DFT results

Formula & Symmetry & Functional & Result & experiment \\
\hline
cubic Cs$_{2}$NaBiO$_{3}$ & No. 198 & HSE06 & calculated smallest direct gap 3.89 eV; calculated electronic band gap E$_{g}$ with SOC included 3.79 eV; calculated density 4.64 g cm⁻³; energy above the convex hull of competing phases 37 meV atom⁻¹ & - \\
YNb3O6 & P63/mcm & HSE06 & calculated smallest direct gap 2.01 eV & - \\
Cu2BeSiTeSe3 & Pc & HSEsol & calculated smallest direct gap 2.47 eV; calculated density 5.34 g cm⁻³; energy above the convex hull of competing phases 21 meV atom⁻¹ & - \\
zinc-blende InSb & F-43m & HSE06 & calculated smallest direct gap 0.37 eV; calculated electronic band gap E$_{g}$ with SOC included 0.11 eV & band gap 0.18 eV (cubic, 300 K), band gap 0.16 eV \\
rhombohedral Ga$_{2}$SeS & No. 160 & HSE06+D3 & calculated smallest direct gap 2.19 eV; calculated electronic band gap E$_{g}$ with SOC included 1.89 eV; calculated density 4.67 g cm⁻³; energy above the convex hull of competing phases 11 meV atom⁻¹ & - \\
tetragonal RbSrSb & No. 129 & HSE06 & calculated smallest direct gap 1.92 eV; calculated electronic band gap E$_{g}$ with SOC included 1.78 eV & - \\
monoclinic AlBO$_{3}$ & No. 15 & HSE06 & calculated smallest direct gap 8.83 eV & - \\
K3AgTe & R3c & HSE06 & calculated smallest direct gap 2.12 eV; calculated electronic band gap E$_{g}$ with SOC included 2.05 eV & - \\